First-principles data

crystal & symmetry & system & method & remark & result & measured \\
\hline
TaNbS$_{2}$Se$_{2}$ & No. 8 & - & PBEsol & - & DOS within ~0.2 eV of E$_{F}$ 0.678 states/eV per atom & - \\
rock-salt ZrC & No. 225 & - & PET-OMat-S (machine-learned potential) & - & volume per atom 13.1 Å³ per atom & volume 12.98 Å³/atom (298 K, diffraction) \\
Li$_{2}$GaPTe & No. 123 & (110) facet, thickness t = 7.7 Å & PBE & - & vacuum work function 4.52 eV & - \\
Al$_{2}$Fe$_{2}$Co & No. 12 & - & MACE-MPA-0 (machine-learned potential) & doubtful: the cell and its end members may not have kept one structure & excess enthalpy over a mechanical mixture of I4/m Fe$_{4}$Co and I4/m Al$_{4}$Co -138.2 meV atom⁻¹ & - \\
β-brass (CuZn) & No. 221 & (110) facet, thickness t = 6.2 Å & optB88-vdW & - & vacuum work function 4.42 eV & - \\
FeCoPd & No. 107 & (100) facet, thickness t = 4.2 Å & PBE & - & average nearest-neighbor distance ⟨d$_{NN}$⟩ 2.413 angstrom; geometric slab thickness excluding atomic radii 3.407 angstrom; closest atom–atom distance 2.272 angstrom & - \\
B2 CoFe & No. 221 & - & vdW-DF & - & DOS within ~0.2 eV of E$_{F}$ 0.698 states/eV per atom; mean carrier speed at the Fermi energy 3.918 10⁵ m/s; spin polarization around the Fermi energy -56.50 %; highest spin moment of any atom 2.840 μ_B & ordered moment 2.9 μB (for Fe, ordered alloy, neutron diffraction and magnetometer) \\
LiSnSb & No. 36 & (100) facet, thickness t = 8.5 Å & PBEsol & - & average nearest-neighbor distance ⟨d$_{NN}$⟩ 2.846 angstrom; geometric slab thickness excluding atomic radii 7.231 angstrom; closest atom–atom distance 2.783 angstrom & - \\
BaH$_{2}$ & No. 62 & (100) facet, thickness t = 9.9 Å & vdW-DF-cx & - & valence band maximum below the vacuum level 4.46 eV & - \\
Mg$_{3}$Li$_{2}$Au & No. 164 & - & PBE & doubtful: it includes the strain energy of another functional's geometry & formation energy -0.33 eV atom⁻¹ & - \\
GeSi$_{2}$N$_{4}$ & No. 11 & - & PBEsol & - & volume per atom 11.2 Å³ per atom & - \\
PdNiGe & No. 129 & neutral Ge-site vacancy (V$_\text{Ge}$), 24-site supercell, all Δμ = 0 relative to the elemental phases & r2SCAN+rVV10 & - & defect formation energy 2.65 eV & - \\
LiFeP & No. 129 & - & r2SCAN & doubtful: it includes the strain energy of another functional's geometry & formation energy -0.56 eV atom⁻¹ & - \\
ordered GaAs$_{0.8}$Sb$_{0.2}$ & No. 8 & (010) facet, thickness t = 4.1 Å & HSE06@PBE & - & CBM depth below vacuum 3.44 eV & - \\
α-Sn & - & (311) facet, 10.0 Å thick hydrogen-passivated film & PBE & - & valence band maximum below the vacuum level 4.82 eV & - \\
Ni$_{2}$AuSn & No. 63 & (001) facet, thickness t = 8.6 Å & PBEsol & - & computed energy band gap 0.00 eV & - \\
antifluorite Li$_{2}$Se & - & (111) facet, thickness t = 17.2 Å & LDA & - & E$_{surf}$ 0.40 J/m2 & - \\
ZrSSe & No. 160 & - & PBE+D2 & - & computed energy band gap 0.00 eV & ZrSSe (P-3m1): band gap 1.46 eV (single crystal, n-type, approximate) \\
MoSTe & - & Bi on the Te site (Bi$_\text{Te}$) in a sheet, 1 out of 12 & PBEsol & - & computed largest energy gap near the Fermi level 1.061 eV; computed energy gap between occupied and unoccupied states 0.000 eV & - \\
α-PbO2-type GeO2 & Pbcn & (100) surface, 4.4 Å film & PBE & - & E$_{surf}$ 1.13 J/m2 & - \\
HfTiO4 & Pmn21 & - & PBEsol & - & unit cell dimension a 3.891 angstrom; b 6.221 angstrom; cell length c 9.234 angstrom; ρ 4.314 g/cm^3; average nearest-neighbor distance ⟨d$_{NN}$⟩ 1.884 angstrom; closest atom–atom distance 1.788 angstrom & HfTiO4 (Pbcn): density 7.21 g/cm³ \\
YNbB$_{4}$ & No. 47 & Hf on the Nb site (Hf$_\text{Nb}$), 1 out of 4 & optB88-vdW & - & DOS within ~0.4 eV of E$_{F}$ 0.140 states/eV per atom & - \\
NbWMo & No. 42 & (010) facet, thickness t = 4.5 Å & PBE & doubtful: it includes the strain energy of another functional's geometry & E$_{surf}$ 2.76 J/m2 & - \\
GeSi$_{5}$C$_{6}$ & No. 156 & neutral Si-site vacancy (V$_\text{Si}$) (site 3 of 5), 48-site supercell, all Δμ = 0 relative to the elemental phases & SevenNet-0 (machine-learned potential) & - & defect formation energy 8.18 eV & - \\
D022 NbPd$_{3}$ & - & (100) facet, thickness t = 3.9 Å & r2SCAN & - & vacuum work function 4.85 eV & - \\
SiGe7 & P-43m & - & GFN1-xTB (tight binding) & - & computed energy band gap 0.19 eV & - \\
TaWO$_{4}$ & - & (100) slab, ~10 Å slab cut parallel to the {110} planes of the tetragonal parent structure & PBE & - & vacuum work function 4.19 eV & - \\
CsSb2S4 & P-1 & neutral Sb vacancy (site 2 of 2), 28-atom cell & vdW-DF-cx & - & computed largest energy gap near the Fermi level 0.813 eV; computed energy gap between occupied and unoccupied states 0.079 eV & undoped CsSb2S4 (P-1): optical gap 2.05 eV (at an unstated temperature) \\
Sr$_{6}$Si$_{4}$Sb$_{7}$Se & No. 1 & dopants on mutually distant sites & r2SCAN & - & pair interaction energy (negative = attractive) -0.022 eV & - \\
Fe$_{2}$Co & - & (010) slab, ~8 Å slab cut parallel to {110} of the cubic parent structure, with Ru occupying the outermost Fe sites & PBE & - & magnetic moment per atom 1.39 μB/atom & - \\
TiCoSi & Pnma & (100) surface, 12.1 Å film & r2SCAN & - & DOS within ~0.2 eV of E$_{F}$ 0.827 states/eV per atom & - \\
ordered SnS$_{1.5}$Te$_{0.5}$ & No. 46 & Bi on the Sn site (Bi$_\text{Sn}$) (next to 4 S and 2 Te), x_Bi = 12.5% & PBEsol & - & DOS within ~0.4 eV of E$_{F}$ 0.229 states/eV per atom & - \\